Simulation summary

Formula	Space group	System	Method	Remark	Result	lab value
tetragonal VPt3Zn2	No. 123	-	PET-OMat-S (machine-learned potential)	-	atomic volume 15 Å3/atom	-
RbNbO3	R3m	-	GGA-PBEsol	-	atomic volume 13 Å3/atom	RbNbO3 (P-1): volume = 17.24 Å³/atom (diffraction)
layered LiNbO2	-	-3% uniaxial deformation along [11-20], cell otherwise fixed	r2SCAN+D3(BJ)-ATM	-	E_strained − E_unstrained 13.04 meV/atom; axial stress under uniaxial loading (tensile positive) -15.26 GPa	-
SrLa2YRu	P4/mmm	-	HSE	-	near-Fermi-level density of states (DOS, window half-width ≈ 0.2 eV) 0.770 states/eV per atom	-
tetragonal LuInV2O8	No. 82	-	GGA-PBEsol	-	G_VRH 49.98 GPa; Hill-averaged Young's modulus 135.9 GPa; highest Γ-point phonon frequency of the simulation cell 818.3 cm⁻¹; energy relative to the composition-weighted average of LuVO4 and InVO4 in their I41/a forms 2.274 meV/atom; νH 0.360; longitudinal wave velocity of the polycrystalline aggregate 5.920 km s⁻¹	-
tetragonal Sc3HfZn4	No. 123	-	MACE-MPA-0 (machine-learned potential)	-	lowest Γ-point phonon frequency excluding acoustic modes (imaginary reported as negative) 68.80 cm⁻¹	-
tetragonal CdCuOS	No. 129	+0.75% (100) biaxial strain	r2SCAN+SOC	-	calculated electronic band gap 0.0 eV	-
tetragonal CuIn2SbSe2	No. 119	-	r²SCAN	-	heat of formation -0.4 eV atom⁻¹	-
trigonal TiNbSnC	No. 164	-	GGA-PBEsol	-	heat of formation -0.7 eV atom⁻¹	-
OsHBr6	C2/m	at 8 GPa	mBEEF	-	highest spin moment of any atom 1.522 μB	-
orthorhombic TiV2Ga3	No. 65	under uniaxial strain of -1.2% in the [010] direction	GGA-PBEsol	without LO-TO splitting	top zone-centre optical mode 313 cm⁻¹	-
trigonal VWC	No. 157	fixed TiWC cell	r²SCAN	-	avg. NN distance rNN 2.097 Å; average distance from the V site to its 3 nearest neighbors 2.076 Å	-
rhombohedral In3Al4P4Bi3	No. 160	-	LDA	-	heat of formation -0.2 eV atom⁻¹	-
beta-TaNO	P21/c	-	GGA-PBEsol	without LO-TO splitting	top zone-centre optical mode 827 cm⁻¹	highest zone-centre phonon = 835 cm⁻¹ (powder, Raman at ambient conditions)
tetragonal Cs2GeCl5I	No. 107	-	GGA-PBEsol	-	lowest Γ-point phonon frequency excluding acoustic modes (imaginary reported as negative) 36.24 cm⁻¹	-
PbMgBiH	P4/nmm	-	GGA-PBEsol	-	near-Fermi-level density of states (DOS, window half-width ≈ 0.2 eV) 0.139 states/eV per atom	-
tetragonal Ca2AuAg	No. 123	-	optPBE-vdW	-	lowest Γ-point phonon frequency excluding acoustic modes (imaginary reported as negative) 41.02 cm⁻¹	-
GeSe2	I4/mcm	on the lattice of PbSe2	LDA	doubtful: differences from other cells or methods may come from unequal k-meshes, smearings or other settings	lowest Γ-point phonon frequency excluding acoustic modes (imaginary reported as negative) -104.5 cm⁻¹	-
V4CP2N	P-3m1	-	PET-OMat-S (machine-learned potential)	-	lowest Γ-point phonon frequency excluding acoustic modes (imaginary reported as negative) 133.3 cm⁻¹	-
rhombohedral InAl5N4Sb2	No. 146	-	TM	-	near-Fermi-level density of states (DOS, window half-width ≈ 0.4 eV) 0.074 states/eV per atom	-
RbBrF2	P63/mmc	-2% biaxial strain in the (0001) plane	SevenNet-0 (machine-learned potential)	without LO-TO splitting	top zone-centre optical mode 434 cm⁻¹	-
φ-AgIn2	-	-	GGA-PBEsol	-	atomic volume 22 Å3/atom	volume = 22.17 Å³/atom (diffraction)
monoclinic Cu2CdSiSe2Te2	No. 5	-	r²SCAN	-	me* 0.10 m0	-
K2AgIrCl6	P-3m1	+1% uniaxial strain along [1-100], other dimensions held	MACE-MPA-0 (machine-learned potential)	-	lowest Γ-point phonon frequency excluding acoustic modes (imaginary reported as negative) -33.00 cm⁻¹	-
orthorhombic TiVSn2O8	No. 71	-	HSE	doubtful: the cell and its end members may not have kept one structure	energy relative to the composition-weighted average of VSnO4 and TiSnO4 in their Cmmm forms 5.884 meV/atom	-
tetragonal ScTiZr6Cu4	No. 107	under biaxial strain of +2.4% in the (001) plane, other dimensions fixed	GGA-PBEsol	without LO-TO splitting	top zone-centre optical mode 234 cm⁻¹	-
monoclinic AgInS2	No. 12	-	rVV10	-	calculated electronic band gap 0.8 eV	AgInS2 (phase not stated): band gap = 1.95 eV
tetragonal Cd3Hg2S5	No. 119	-	HSE03+SOC	-	calculated electronic band gap 1.2 eV	-
cubic Mn2CoGe	No. 216	under uniaxial strain of -1.5% in the [001] direction	PBEsol+DMFT	-	largest long-lived d-shell local moment in the paramagnetic state 3.315 μB; max. d-shell μ_inst 3.521 μB	-
hexagonal Al2C	No. 194	-	HSE12+SOC	-	calculated direct band gap 1.365 eV	-
β1-Cu3Al	No. 225	under biaxial strain of +2% in the (111) plane, other dimensions fixed	r²SCAN	-	lowest Γ-point phonon frequency excluding acoustic modes (imaginary reported as negative) 143.6 cm⁻¹	-
MgZrNi2	Fm-3m	-	r2SCAN-L	-	atomic volume 15 Å3/atom	-